First-principles data

- KAg2PSe4 in I-42m: SevenNet-l3i5 (machine-learned potential) cell volume per atom 27.2 Å3/atom
- Ta4Pd5Pt in Cmmm: vdW-DF2 cell volume per atom 17.6 Å3/atom
- ZrTa2Ti3 in P4/mmm, #123: r²SCAN cell volume per atom 18.5 Å3/atom
- W2RuPt in P4/mmm, #123: MS-B86bl cell volume per atom 14.8 Å3/atom
- Al3As2Sb in Imm2, #44, (010) biaxial strain, ε = +3%: PBEsol cell volume per atom 26.0 Å3/atom
- Be5Cu in F-43m, #216: HSE06 cell volume per atom 8.5 Å3/atom
- ZrTi2N3 in R32: MACE-MPA-0 (machine-learned potential) cell volume per atom 10.4 Å3/atom
- SrSn4Se5 in Immm, -2% uniaxial strain along [010]: PBEsol cell volume per atom 26.7 Å3/atom
- BaSi2 in P4332, #212, +1% uniaxial strain parallel to [001]: SevenNet-l3i5 (machine-learned potential) cell volume per atom 25.9 Å3/atom [expt.: unstrained BaSi2 (P-3m1): volume = 25.20 Å³/atom (diffraction)]
- In4Ge2TeS in I-4: HISS+SOC cell volume per atom 29.6 Å3/atom
- In2AlP3 in P63mc, #186: PBEsol cell volume per atom 23.7 Å3/atom
- Nb10SnPb in C2/m, #12: HSE06 cell volume per atom 18.5 Å3/atom